Simulation summary

InGeS<sub>3</sub> in C2/m, #12, -2% biaxial strain in the (001) plane
functional: r2SCAN+D3(BJ)
remark: without LO-TO splitting
ω<sub>max</sub>(Γ): 439 cm⁻¹

ScBN<sub>2</sub> in P2/m, #10
functional: PET-OMat-S (machine-learned potential)
remark: without LO-TO splitting
ω<sub>max</sub>(Γ): 1056 cm⁻¹

ZnPd<sub>3</sub>Li<sub>2</sub> in P4/mmm, #123
functional: HSE
remark: without LO-TO splitting
ω<sub>max</sub>(Γ): 428 cm⁻¹

Mg3ZnCd in Imm2, at 2 GPa
functional: PET-OMat-S (machine-learned potential)
remark: without LO-TO splitting
ω<sub>max</sub>(Γ): 286 cm⁻¹

rock-salt NbC in Fm-3m
functional: PET-MAD-S 1.6 (machine-learned potential)
remark: without LO-TO splitting
ω<sub>max</sub>(Γ): 417 cm⁻¹
observed: zone-centre TO phonon 17 THz (zone-centre optical mode, TO and LO not distinguished)

Ga<sub>2</sub>AgAu<sub>2</sub>Lu in P-3m1, #164
functional: MACE-MPA-0 (machine-learned potential)
remark: without LO-TO splitting
ω<sub>max</sub>(Γ): 163 cm⁻¹

K<sub>2</sub>Ca<sub>2</sub>SbBi in P4mm, #99
functional: HISS+SOC
remark: without LO-TO splitting
ω<sub>max</sub>(Γ): 200 cm⁻¹

RhCuHf<sub>2</sub> in P4/mmm, #123
functional: HSE
remark: without LO-TO splitting
ω<sub>max</sub>(Γ): 155 cm⁻¹

RhPtW in P4/nmm, #129
functional: PET-OMat-S (machine-learned potential)
remark: without LO-TO splitting
ω<sub>max</sub>(Γ): 223 cm⁻¹

CuNi<sub>4</sub>Ti in F-43m, #216
functional: r²SCAN
remark: without LO-TO splitting
ω<sub>max</sub>(Γ): 447 cm⁻¹

SnGe in P3m1, #156
functional: r²SCAN
remark: without LO-TO splitting
ω<sub>max</sub>(Γ): 254 cm⁻¹

RuMoV<sub>2</sub> in Fm-3m, #225
functional: PET-OMAD-S (machine-learned potential)
remark: without LO-TO splitting
ω<sub>max</sub>(Γ): 257 cm⁻¹

Al<sub>2</sub>Mg<sub>2</sub>S<sub>3</sub>Te<sub>2</sub> in P-3m1, #164, at 3 GPa
functional: HSE06+D3
remark: without LO-TO splitting
ω<sub>max</sub>(Γ): 596 cm⁻¹

KIF<sub>2</sub> in P6<sub>3</sub>/mmc, #194, +3% biaxial strain in the (10-10) plane, other dimensions held
functional: GGA-PBEsol
remark: without LO-TO splitting
ω<sub>max</sub>(Γ): 456 cm⁻¹

Cu<sub>2</sub>SiS<sub>2</sub>Se in Imm2, #44
functional: GGA-PBEsol
remark: without LO-TO splitting
ω<sub>max</sub>(Γ): 532 cm⁻¹

AlMn<sub>3</sub> in Fm-3m, #225
functional: HSE
remark: not the ground state; doubtful; without LO-TO splitting
ω<sub>max</sub>(Γ): 266 cm⁻¹

L12 TiIr3 in Pm-3m
functional: vdW-DF2
remark: without LO-TO splitting
ω<sub>max</sub>(Γ): 164 cm⁻¹

LiK<sub>2</sub>As in R3m, #160
functional: PET-OMat-S (machine-learned potential)
remark: doubtful: it relaxed to a cell whose proportions differ from the given one's by over 8%; without LO-TO splitting
ω<sub>max</sub>(Γ): 271 cm⁻¹

LaBaNO in R3m, #160, +0.5% biaxial strain in the (10-10) plane
functional: HSE
remark: without LO-TO splitting
ω<sub>max</sub>(Γ): 459 cm⁻¹

Al<sub>2</sub>Se<sub>5</sub> in I4/m, #87, -2% uniaxial strain along [100]
functional: GGA-PBEsol
remark: without LO-TO splitting
ω<sub>max</sub>(Γ): 398 cm⁻¹

cubic antiperovskite Sr<sub>3</sub>GeO
functional: r²SCAN
remark: without LO-TO splitting
ω<sub>max</sub>(Γ): 283 cm⁻¹

BaCaAs2 in P-6m2
functional: vdW-DF3-opt1
remark: without LO-TO splitting
ω<sub>max</sub>(Γ): 220 cm⁻¹

Al<sub>2</sub>Ru<sub>3</sub>Si in Cmmm, #65
functional: HSE
remark: without LO-TO splitting
ω<sub>max</sub>(Γ): 362 cm⁻¹

rhombohedral indium(II) selenide, at 3 GPa
functional: PET-OMat-S+D3(BJ) (machine-learned potential)
remark: without LO-TO splitting
ω<sub>max</sub>(Γ): 235 cm⁻¹
observed: InSe (gamma (layered), R3m) at ambient pressure: highest zone-centre phonon 227 cm⁻¹ (Raman)

Ga<sub>2</sub>STe<sub>2</sub> in Imm2, #44
functional: r²SCAN
remark: without LO-TO splitting
ω<sub>max</sub>(Γ): 370 cm⁻¹

InGa3P2Sb2 in P3m1, +1.5% biaxial strain in the (0001) plane
functional: GGA-PBEsol
remark: without LO-TO splitting
ω<sub>max</sub>(Γ): 337 cm⁻¹

YFClI in R3m, #160
functional: HSE06+D3(BJ)
remark: without LO-TO splitting
ω<sub>max</sub>(Γ): 349 cm⁻¹

Ta4N3 in I4/mmm, +2.4% uniaxial strain along [001], other dimensions held
functional: GGA-PBEsol
remark: without LO-TO splitting
ω<sub>max</sub>(Γ): 572 cm⁻¹

gadolinium orthovanadate in P4/nbm, #125, -1% uniaxial strain along [110]
functional: HSE
remark: without LO-TO splitting
ω<sub>max</sub>(Γ): 851 cm⁻¹
observed: unstrained GdVO4 (I41/a): highest zone-centre phonon 830 cm⁻¹ (Raman)

Ag<sub>2</sub>KRbSe<sub>2</sub> in P-3m1, #164
functional: r²SCAN
remark: without LO-TO splitting
ω<sub>max</sub>(Γ): 147 cm⁻¹

AlGe2Sb in I-42d
functional: CHGNet 0.3.0 (machine-learned potential)
remark: doubtful: it relaxed to a cell whose proportions differ from the given one's by over 8%; without LO-TO splitting
ω<sub>max</sub>(Γ): 312 cm⁻¹

germanium(IV) selenide in Fdd2, #43
functional: r²SCAN
remark: without LO-TO splitting
ω<sub>max</sub>(Γ): 321 cm⁻¹